- CHfNZr (P-6m2, hexagonal), under biaxial strain of -3% in the (0001) plane: AM05 atomic volume 11.6 A^3/atom
- ordered CsBr0.5I0.5 (P4/mmm, tetragonal): RPBE isotropic shear modulus μ (Hill approximation) 2.51 GPa, Hill Young's modulus E_H 6.77 GPa, single-crystal elastic constant C11 19.20 GPa, single-crystal elastic constant C12 1.48 GPa, single-crystal elastic constant C13 1.68 GPa
- zirconium disulphide (Fm-3m, cubic): GFN1-xTB (tight binding) atomic volume 20.4 A^3/atom
- ScAlN2 (R-3m): DFT (r2SCAN) calculated energy gap 1.16 eV
- ordered Ta0.5Nb0.5Te4 (P422, tetragonal): PET-OMat-S (machine-learned potential) atomic volume 30.0 A^3/atom
- arsenic (C2/m, monoclinic): DFT (LDA) atomic volume 19.2 A^3/atom; vs measured: As (R-3m): volume 21.53 Å³/atom (diffraction)
- ordered Ge1.5Si1.5N4 (R-3m, rhombohedral), under uniaxial strain of -2.4% in the [0001] direction: PET-OMAD-S (machine-learned potential) total energy per atom referenced to zero strain 10.16 meV/atom, uniaxial stress σ (positive in tension) -15.16 GPa
- spinel Sn3N4 (Fd-3m): PET-MAD-S 1.6+D3(BJ) (machine-learned potential) isotropic shear modulus μ (Hill approximation) 103.8 GPa, Hill Young's modulus E_H 263.8 GPa, single-crystal elastic constant C11 281.7 GPa, single-crystal elastic constant C12 146.3 GPa, single-crystal elastic constant C44 138.3 GPa, ν_VRH 0.270; vs measured: shear modulus 64 GPa (γ, spinel, nanoindentation)
- ordered Hf0.5Ti0.5S2 (P-3m1, trigonal), ε = +2.4% along [0001], all other strain components zero: HSE03 calculated lowest direct band-gap energy E_dir 1.138 eV
- GaNaTe2 (I4/mcm, tetragonal): DFT (r2SCAN) lowest optical-branch frequency at the BZ center (negative for an imaginary mode) 62.67 1/cm
- PtS2 (P-3m1), +1.6% biaxial strain in the (0001) plane: PBE+D3(BJ) atomic volume 17.4 A^3/atom; vs measured: unstrained PtS2 (P-3m1): volume 18.26 Å³/atom (diffraction)
- spinel CaS4Y2: DFT (PBEsol) (remark: doubtful: it includes the strain energy of another functional's geometry) E_f -2.20 eV per atom